Calculated properties

When tetragonal CoZrSi [P4/nmm, #129] is calculated with HSE12s, the volume is 15 A^3/atom.
When orthorhombic Ga2InP2Sb [Imm2, #44] (-1.5% strain applied along the [010] axis) is calculated with HSE06 hybrid DFT, the lowest q = 0 optical phonon frequency ν_opt (minus sign if imaginary) is 53.05 1/cm.
When BaTiIrIn [F-43m] is calculated with PET-OMat-S (machine-learned potential) (remark: without LO-TO splitting), the highest phonon wavenumber at q = 0 (without LO–TO splitting) is 161 1/cm.
When HgZn4Te5 [I-4m2] (+3.6% shear strain between [100] and [001]) is calculated with HSE06 hybrid DFT, the computed electronic band gap is 1.5 eV.
Measurements on Sn3Sb2 (phase not stated) find a band gap of 0 eV (a metal, no gap). When trigonal Sn3Sb2 [P-3m1, #164] is calculated with WC, the computed electronic band gap is 0.0 eV.
When hexagonal GaAuO2 [P63/mmc, #194] is calculated with r2SCAN meta-GGA (remark: doubtful), the lowest q = 0 optical phonon frequency ν_opt (minus sign if imaginary) is 47.54 1/cm.
In experiments on unstrained Cs2ZrCl6 (Fm-3m), the volume is 31.50 Å³/atom (diffraction). When Cs2ZrCl6 [P-3m1] (+1.5% uniaxial strain along [1-100]) is calculated with r2SCAN+D3(BJ)+SOC, the volume is 31 A^3/atom.
When tetragonal ordered Hf0.5Zr0.5O2 [P-4m2, #115] (at a pressure of 5 GPa) is calculated with DFT (PBEsol) (remark: without LO-TO splitting), the highest phonon wavenumber at q = 0 (without LO–TO splitting) is 675 1/cm.
When tetragonal Ca2SrBaP2O [I4mm, #107] (+1% strain applied along the [001] axis) is calculated with HSE06 hybrid DFT, the computed electronic band gap is 1.5 eV.
We ran DFT (PBEsol) on trigonal LaKSe2 [P-3m1, #164] and found that its elastic stiffness c13 is 14.69 GPa, its elastic stiffness c33 is 58.83 GPa, its elastic stiffness c44 is 12.63 GPa, its Voigt-Reuss-Hill Poisson ratio ν_VRH is 0.278, its polycrystalline longitudinal sound velocity is 3.573 km s⁻¹ and its vt (polycrystal) is 1.981 km s⁻¹.
Measurements on unstrained CaMoO4 (tetragonal scheelite, I41/a) find a band gap of 4.5 eV (single crystal, optical absorption). We ran HSE06 hybrid DFT on scheelite-type calcium molybdate (+1% strain applied along the [001] axis) and found that its computed Eg (direct) is 4.893 eV.
We ran HSE06 hybrid DFT on Sc2S2Se [Immm] and found that its enthalpy of formation is -2.1 eV atom⁻¹.